Computed values

HSE06+D3 gives CI2Se4 (space group Pna2_1, #33) a calculated min. direct gap of 2.484 eV.
GW (G0W0 from r2SCAN) predicts that GaBN2 (space group P3m1) (-2% biaxial strain in the (0001) plane) has a calculated min. direct gap of 4.803 eV.
hybrid DFT (HSE06) predicts that GaLaN2 (space group P3_121, #152) (uniaxial strain ε = -2.4% along [0001]) has a calculated min. direct gap of 4.057 eV, a harmonic average of the effective mass of holes over crystal directions of 1.204 m₀, a strain energy of 5.132 meV/atom and a tension-positive uniaxial stress of -4.657 GPa.
hybrid DFT (HSE06) gives CdCN2 (space group R-3m) (+3.6% shear strain between [11-20] and [0001]) a calculated min. direct gap of 3.673 eV, a strain energy of 0.762 meV/atom and a shearing stress (τ) of 0.506 GPa.
hybrid DFT (HSE06) gives monoclinic lanthanum tantalate a calculated min. direct gap of 5.099 eV.
WC predicts that Si3GeC6 (space group Cm, #8) has a calculated min. direct gap of 0.970 eV.
DFT (r2SCAN) gives AlNa2H5 (space group P4/mmm, #123) a calculated min. direct gap of 2.767 eV.
DD-RSH-CAM gives C6H12Se2 (space group P-1) a calculated min. direct gap of 4.560 eV.
SG4 predicts that Zn4MgSe2Te3 (space group R3m, #160) (uniaxial strain ε = -2% along [11-20]) has a calculated min. direct gap of 0.522 eV.
SCAN predicts that Ta2NbPO10 (space group Cm) (on the lattice of Ta2NbVO10) has a calculated min. direct gap of 2.931 eV.
hybrid DFT (HSE06) gives HgAl4As4S (space group R3m) a calculated min. direct gap of 2.049 eV.
evGW0@r2SCAN gives Li2NaCs2Br5 (space group P1, #1) (uniaxial strain ε = -3% along [100]) a calculated min. direct gap of 7.165 eV.
hybrid DFT (HSE06) gives CdInLaTeSe2 (space group Pm, #6) (lattice fixed to that of LaInZnTeSe2) a calculated min. direct gap of 1.841 eV.
PBE0 gives BiMgBaF (space group P4/nmm, #129) a calculated min. direct gap of 2.235 eV. As measured, it has a band gap of 0.9 eV (LaOAgS-type (1111) tetragonal, powder, diffuse reflectance).
DD-r2SCANH predicts that PF3 (space group P63) (at 1 GPa) has a calculated min. direct gap of 10.64 eV.
M06-2X gives AlSiSb (space group P3m1, #156) (+1.5% (11-20) biaxial strain) a calculated min. direct gap of 2.358 eV.